First-principles data

tetragonal copper beryllium palladium sulfide (CuBePdS₃) [P4₂mc] / r2SCAN / density 4.54 g/cm³ / energy above competing phases 43 meV/atom / cohesive energy 4.06 eV/atom / states at Fermi level 0.35 per eV per atom
cubic Ca-La-Ag compound CaLaAg₂ [Fm3̄m] / r2SCAN / formation energy -0.30 eV per atom
Li3TaS4 [P2/c] / HSE06 / net magnetic moment 0.00 μB per atom
orthorhombic calcium nickel oxide (Ca₅Ni₂O₈) [Immm] / r2SCAN+U / net magnetic moment 0.00 μB per atom
P2S18 [C2] / r2SCAN+D4 / formation energy -0.04 eV per atom
hexagonal europium beryllium germanide (Eu₂BeGe₃) [P6/mmm] / r2SCAN / largest atomic moment 6.83 μB / magnetisation 0.00 T / size of the spin polarisation at Fermi level 0.0 % / lead of parallel spins over the best other order -6 meV per magnetic atom
orthorhombic thallium cadmium triiodide [Pnma] / HSE06 / theoretical least direct gap 2.93 eV
tetragonal Zr-Ta-Os-Ir compound ZrTaOs₂Ir₂ [P4/mmm] / r2SCAN / volume 15.7 Å³ per atom
tetragonal rhenium gallium silicide (ReGaSi) [P4/mmm] / r2SCAN / density 11.55 g/cm³ / energy above competing phases 108 meV/atom / cohesive energy 5.24 eV/atom / states at Fermi level 0.10 per eV per atom
Tl2CuBeF6 [Cmcm] / r2SCAN / density 6.33 g/cm³ / cohesive energy 4.11 eV/atom
monoclinic potassium pyrovanadate [C2/m] / r2SCAN+U / net magnetic moment 0.00 μB per atom
monoclinic manganese chromium fluoride (MnCrF₅) [C2/c] / r2SCAN / volume 12.8 Å³ per atom [observed: volume 12.86 Å³/atom (diffraction)]
monoclinic cesium thallium telluride (CsTlTe₃) [P2₁/c] / r2SCAN+rVV10 / mass that the first step takes up as O2 0.6 %
rhombohedral nickel platinum oxide (NiPtO₃) [R3̄] / r2SCAN / density 9.55 g/cm³ / energy above competing phases 20 meV/atom / cohesive energy 4.61 eV/atom
trigonal BaV₃S₆I₂ [P321] / r2SCAN+rVV10 / density 3.66 g/cm³ / energy above competing phases 63 meV/atom / cohesive energy 4.46 eV/atom
orthorhombic rubidium yttrium fluoride (RbY₂F₇) [Cmmm] / r2SCAN / volume 17.2 Å³ per atom
monoclinic Ca₂VBr₂Cl₄ [C2/m] / PBE / formation energy -1.89 eV per atom
tetragonal Fe-Co-Ga compound Fe₈CoGa [P4/m] / r2SCAN / formation energy -0.08 eV per atom
LaOsSbO [P4/nmm] / r2SCAN / volume 20.1 Å³ per atom
monoclinic YHfO₃F [P2₁/c] / r2SCANh / volume 12.7 Å³ per atom
monoclinic cobalt(II) hexafluorosilicate [C2/m] / r2SCAN+U / density 3.54 g/cm³ / energy above competing phases 11 meV/atom
cubic cesium lithium aluminum fluoride (Cs₂LiAl₃F₁₂) [P4₃32] / r2SCAN0 / density 4.07 g/cm³ / energy above competing phases 9 meV/atom
monoclinic HoTiO₃Cl [C2/m] / HSE06 (remark: 4f levels left out) / theoretical least direct gap 4.95 eV
cubic V-Re-Hg compound V₆ReHg [Pm3̄] / r2SCAN / net magnetic moment 0.00 μB per atom
Ca3Ni3Pt2O12 [C2/m] / r2SCAN / density 5.69 g/cm³ / energy above competing phases 117 meV/atom / cohesive energy 4.82 eV/atom
CuCr2O4(SO4)2 [P-1] / r2SCAN / density 3.22 g/cm³ / energy above competing phases 34 meV/atom / cohesive energy 4.49 eV/atom / states at Fermi level 0.16 per eV per atom
Ti2Os4GeAs [P4/mmm] / r2SCAN / formation energy -0.25 eV per atom
orthorhombic digallium tritelluride [Imm2] / r2SCAN+rVV10 / formation energy -0.37 eV per atom [observed: Ga2Te3 (F-43m): formation enthalpy -199 kJ/mol (298 K, calorimetry)]
Rb2CuCrF6 [Fm-3m] / r2SCAN+U / net magnetic moment 0.00 μB per atom
rhombohedral lanthanum gadolinium arsenide (La₂GdAs₂) [R3̄m] / r2SCAN / largest atomic moment 7.07 μB / magnetisation 0.03 T / size of the spin polarisation at Fermi level 52 % / lead of parallel spins over the best other order -49 meV per magnetic atom
rhombohedral nickel gallium antimonide (Ni₂Ga₃Sb) [R3̄m] / r2SCAN / density 7.19 g/cm³ / energy above competing phases 64 meV/atom / cohesive energy 3.70 eV/atom / states at Fermi level 0.34 per eV per atom
rhombohedral lead palladium bromide (PbPdBr₆) [R3̄] / HSE06 / theoretical least direct gap 1.34 eV